| formula | space group | case | measured | functional | remark | volume [Å³/atom] |
|---|---|---|---|---|---|---|
| CuNi3Ag2Sn2 | Pmm2 | - | - | PBE | - | 15.3 |
| tetragonal Ba2 Nb1 O6 Ru1 | P4/mmm, No. 123 | under 7.5 GPa pressure | - | PBEsol | - | 12.6 |
| tetragonal Cd2 Te3 Zn1 | I-4m2, No. 119 | - | - | AM05 | - | 32.5 |
| cubic Co1 Ni1 Si1 | F-43m, No. 216 | - | - | PET-OMat-S (machine-learned potential) | - | 12.8 |
| rock-salt scandium mononitride | - | - | volume 11.46 Å³/atom (diffraction) | PBEsol | - | 11.2 |
| monoclinic Mo2 N4 W1 Zr1 | P2/m, No. 10 | under 3 GPa pressure | - | PBEsol | - | 10.3 |
| hexagonal As2 P1 Tl1 Zn3 | P-6m2, No. 187 | ε_biax = +0.5% in the (0001) plane | - | optB88-vdW | - | 23.0 |
| rhombohedral Co1 Ni1 O2 | R-3m, No. 166 | - | - | PBE | - | 9.8 |
| monoclinic B1 In1 N8 Sc2 Y4 | Pm, No. 6 | - | - | PET-OMat-S (machine-learned potential) | - | 14.1 |
| orthorhombic Co1 Cu1 Nb1 | Imma, No. 74 | under uniaxial strain of +1.2% in the [001] direction | - | PBEsol | - | 12.8 |
| orthorhombic Lu3 Nb1 O7 | Cmcm, No. 63 | - | - | PBE | - | 12.5 |
| orthorhombic Ir1 Mo1 O5 | Amm2, No. 38 | - | - | PBE | - | 13.3 |
| rhombohedral Ga1 In1 O6 Zn3 | R3m, No. 160 | under uniaxial strain of +3% in the [0001] direction | - | MACE-MPA-0 (machine-learned potential) | - | 12.5 |
| trigonal Ge1 Hf2 O6 | P-3m1, No. 164 | - | - | MACE-MPA-0 (machine-learned potential) | - | 10.4 |
| rhombohedral C2 Ti1 V1 | R-3m, No. 166 | ε_biax = -1% in the (11-20) plane | - | PBE | - | 9.4 |
| cadmoselite (cadmium(II) selenide) | - | under uniaxial strain of +1.5% in the [0001] direction | unstrained CdSe (P63mc): volume 28.05 Å³/atom (diffraction) | LAK | - | 30.7 |
| trigonal Ba3 Hf2 O9 Zr1 | P-3m1, No. 164 | - | - | MACE-MPA-0 (machine-learned potential) | - | 15.1 |
| rhombohedral Co3 Ir1 Si8 | R-3m, No. 166 | under 7.5 GPa pressure | - | PBE | - | 13.0 |
| Ca6N2SbAs | Fm-3m | -2.4% biaxial strain in the (110) plane | - | PBE | - | 21.6 |
| hexagonal B4 N3 P1 | P-6m2, No. 187 | - | - | r²SCAN+D3(BJ) | - | 10.7 |
| orthorhombic Ba3 Mg1 O12 Sn4 | Pmm2, No. 25 | - | - | PBEsol | - | 13.9 |
| A15 V3Pt | Pm-3n | +2% uniaxial strain along [001] | unstrained V3Pt (Pm-3n): volume 13.89 Å³/atom (diffraction) | PBE | - | 14.1 |
| YMn3V3Ge6 | P6mm | - | - | r2SCAN | doubtful | 15.1 |
| monoclinic Cl6 Mg2 Zn1 | C2/m, No. 12 | - | - | MACE-MPA-0+D3(BJ) (machine-learned potential) | - | 21.6 |